Calculated properties

Calculations on Mg6Ag3Zn (space group P2_1/m) with r2SCAN meta-GGA yield a heat of formation of -0.1 eV/atom.
With r²SCAN+rVV10, we obtain for Sr2BiSe4 (space group Pbam) a heat of formation of -1.4 eV/atom.
With r²SCAN+rVV10, we obtain for CaPb2CdTe4 (space group P2/m) a heat of formation of -0.8 eV/atom.
Calculations on Bi4Te3S3 (space group R3m) with r²SCAN+rVV10 yield a heat of formation of -0.4 eV/atom.
Calculations on RbAgTiF6 (space group P312) with r2SCAN meta-GGA yield a heat of formation of -3.0 eV/atom.
Calculations on Rb3ScV2O8 (space group P-3m1) with r2SCAN meta-GGA yield a heat of formation of -2.8 eV/atom.
Calculations on CeRhSiH (space group P4/nmm) with r2SCAN meta-GGA yield a heat of formation of -1.0 eV/atom.
Calculations on Ti3Al7 (space group C2/m) with r2SCAN meta-GGA yield a heat of formation of -0.4 eV/atom.
With r²SCAN+rVV10, we obtain for InCl2 (space group Pnna) a heat of formation of -1.3 eV/atom. Measurements on In2Cl4 (orthorhombic) find a formation enthalpy of -726 kJ/mol.
Calculations on NaV(AsO4)(CO3) (space group P21) with r²SCAN+U yield a heat of formation of -1.8 eV/atom.
With r2SCAN meta-GGA, we obtain for SrFeHf2N4 (space group Cmcm) a heat of formation of -1.4 eV/atom.
Calculations on Mn5FeCo4 (space group P4/mmm) with r2SCAN meta-GGA yield a heat of formation of -0.1 eV/atom.
Calculations on CaY3Mg6 (space group P2_1/m) with r2SCAN meta-GGA yield a heat of formation of -0.1 eV/atom.
With r2SCAN meta-GGA, we obtain for CsTlTiO3 (space group Cmcm) a heat of formation of -2.3 eV/atom.
With r2SCAN meta-GGA, we obtain for LiAgAl2Se4 (space group I-4) a heat of formation of -1.0 eV/atom.
Calculations on CaAuIn2 (space group Cmcm) with r2SCAN meta-GGA yield a heat of formation of -0.6 eV/atom.
With r²SCAN+rVV10, we obtain for C8H10Br2MnN4O2 (space group C2/c) a heat of formation of -0.4 eV/atom.
Calculations on C15H15Br2Cu2N3O3 (space group P-1) with r²SCAN+rVV10 yield a heat of formation of -0.2 eV/atom.
With r2SCAN meta-GGA, we obtain for CaNH (space group Pnma) a heat of formation of -0.9 eV/atom.
Calculations on MnCl2 (space group P-3m1) with r²SCAN+U+rVV10 yield a heat of formation of -1.6 eV/atom. In experiments on MnCl2 (R-3m), the formation enthalpy is -112 kcal/mol, or -1.619 eV/atom (298 K).
Calculations on A-type Pr2O3 (space group P-3m1) with r2SCAN meta-GGA yield a heat of formation of -3.5 eV/atom. Experiment gives it a formation enthalpy of -3.751 eV/atom (powder, 298 K, solution calorimetry).
With r²SCAN+rVV10, we obtain for Ag3PuCl8 (space group C2/m) a heat of formation of -1.2 eV/atom.
With r2SCAN meta-GGA, we obtain for Nb2VSn (space group Ama2) a heat of formation of -0.2 eV/atom.
Calculations on Rb2SeOF4 (space group Cmcm) with r2SCAN meta-GGA yield a heat of formation of -2.3 eV/atom.